compound & space group & case & functional & remark & result & experimental value \\
\hline
MgZn5Te6 & P3m1, no. 156 & under biaxial strain of +1.6% in the (10-10) plane, other dimensions fixed & PET-OMat-S (machine-learned potential) & - & energy relative to the unstrained cell 4.385 meV/atom; mean in-plane stress, positive in tension 1.421 GPa & - \\
NbAuAl2 & P4/mmm, no. 123 & - & GGA-PBEsol & - & bulk modulus 151 GPa & - \\
HfCo2Cu & P4/mmm, no. 123 & lattice fixed to that of HfRh2Cu & TPSS & - & calculated band gap 0.0 eV & - \\
Co4P4SeS3 & R3, no. 146 & under biaxial strain of +2.4% in the (10-10) plane, other dimensions fixed & GGA-PBEsol & doubtful & mean electronic relative permittivity 22.23; long-wavelength refractive index (mean over directions) 4.714 & - \\
Na4AuI2Cl & P2/m & - & DFT-LDA & - & formation energy -1.2 eV per atom & - \\
PbGe & P3m1, no. 156 & - & GGA-PBEsol & - & density of states within about 0.2 eV of the Fermi level 0.195 states/eV per atom & - \\
LaGa3Al4 & P4/mmm, no. 123 & - & PET-OMat-S (machine-learned potential) & - & elastic constant C44 37.02 GPa; Poisson's ratio (Hill average) 0.337; longitudinal speed of sound in a polycrystal 4.650 km/s; transverse speed of sound in a polycrystal 2.304 km/s; elastic Debye temperature 282.3 K & - \\
Mg3Sn2ZnO6 & Pm, no. 6 & - & HSE06 hybrid DFT & - & calculated band gap 2.8 eV & - \\
Cu2ZnSiS4 & Pc & +1.2% biaxial strain in the (100) plane & GGA-PBEsol & without LO-TO splitting & highest zone-center phonon 496 cm⁻¹ & - \\
YPtAu2 & I4/mmm, no. 139 & - & MACE-MPA-0 (machine-learned potential) & - & shear modulus (Hill average) 41.21 GPa; Young's modulus (Hill average) 111.5 GPa; elastic constant C11 167.6 GPa; elastic constant C12 105.9 GPa; elastic constant C13 105.4 GPa; elastic constant C33 171.8 GPa & - \\
YCuOS & P4/nmm, no. 129 & lattice fixed to that of YCuOSe & HSE06 hybrid DFT & - & calculated band gap 2.5 eV & - \\
α-GeSe & Pnma, no. 62 & -1% strain applied along the [010] axis & HSE06 hybrid DFT & - & calculated smallest direct gap 1.373 eV & unstrained GeSe (orthorhombic layered, Pnma): smallest direct gap = 1.21 eV (300 K, photoreflectance) \\
A15 Ta3Au & - & (001)-plane biaxial strain: +1% & HSE12 & - & density of states within about 0.2 eV of the Fermi level 0.875 states/eV per atom; energy relative to the unstrained cell 5.515 meV/atom; mean in-plane stress, positive in tension 4.858 GPa & - \\
ZrTiZn10 & C2/m, no. 12 & - & r²SCAN+SOC & - & volume 15 Å³ per atom & - \\
In5AlSb6 & R3, no. 146 & - & r²SCAN+D3(BJ) & - & calculated smallest direct gap 0.347 eV & - \\
Ca2AuPd & P4/mmm & - & HSE06 hybrid DFT & - & formation energy -0.7 eV per atom & - \\
Sr2Ir2SnSi & P4mm, no. 99 & - & DFT-LDA & - & density of states within about 0.4 eV of the Fermi level 0.545 states/eV per atom & - \\
BaTaP2 & R-3m, no. 166 & - & vdW-DF-C09 & - & density of states within about 0.2 eV of the Fermi level 0.560 states/eV per atom; mean Fermi velocity 4.299 10⁵ m/s & - \\
Hg3S2Te & P3m1, no. 156 & - & GGA-PBEsol & - & elastic constant C44 11.24 GPa; Poisson's ratio (Hill average) 0.378; longitudinal speed of sound in a polycrystal 2.984 km/s; transverse speed of sound in a polycrystal 1.320 km/s; elastic Debye temperature 145.7 K & - \\
HfZrMoIr & P4mm & - & GGA-PBEsol & - & elastic constant C44 73.98 GPa & - \\
SrPt3Si2 & P6/mmm, no. 191 & - & r2SCAN meta-GGA & - & formation energy -0.9 eV per atom & - \\
MgCdPt2O6 & R3, no. 146 & - & HSE06 hybrid DFT & - & calculated smallest direct gap 2.431 eV & - \\
TiV2RuN4 & P-3m1 & - & GGA-PBEsol & without LO-TO splitting & highest zone-center phonon 644 cm⁻¹ & - \\
Hf2ZrS2TeSe3 & Cm, no. 8 & - & PET-MAD-S 1.6 (machine-learned potential) & doubtful: it includes the strain energy of another functional's geometry & energy of mixing from Hf2ZrS2Se4 and Hf2ZrS2Te4 in the C2/m structure -0.582 meV/atom & - \\
stannite Cu2ZnSnSe4 & - & -1.6% strain applied along the [110] axis & PET-OMAD-S (machine-learned potential) & - & energy relative to the unstrained cell 1.213 meV/atom; uniaxial stress, positive in tension -1.084 GPa & - \\
TiMoCu2 & Imm2 & - & r2SCAN meta-GGA & - & density 8.174 g/cm³; mean distance to the nearest neighbour 2.638 Å; lattice constant a 3.727 Å; lattice constant b 3.734 Å; lattice constant c 7.910 Å; mean distance from the Cu site to its 12 nearest neighbours 2.691 Å & - \\
PtPd2In & P4/mmm, no. 123 & - & HSE06 hybrid DFT & - & density of states within about 0.2 eV of the Fermi level 0.502 states/eV per atom; mean Fermi velocity 5.221 10⁵ m/s; shear modulus (Hill average) 51.52 GPa; Young's modulus (Hill average) 140.7 GPa; elastic constant C11 210.8 GPa; elastic constant C12 158.3 GPa & - \\
CdPbSnS3 & Pmn21, no. 31 & - & HSE06 hybrid DFT & - & hole mass (harmonic mean over directions) 0.444 m_e; energy of mixing from Pb2SnS3 and Cd2SnS3 in the Pmmn structure -8.640 meV/atom & - \\
TiRu2CN2 & Cm, no. 8 & - & rev-vdW-DF2 & - & density of states within about 0.2 eV of the Fermi level 0.553 states/eV per atom & - \\
LuYO4 & Cm, no. 8 & - & r2SCAN meta-GGA & - & volume 12 Å³ per atom & - \\
Al3InS6 & Cm, no. 8 & (001)-plane biaxial strain: +2% & GGA-PBEsol & - & energy relative to the unstrained cell 4.279 meV/atom; mean in-plane stress, positive in tension 1.328 GPa & - \\
Cd2Sn2AsSb3 & C2, no. 5 & - & HSE06 hybrid DFT & - & formation energy -0.1 eV per atom & - \\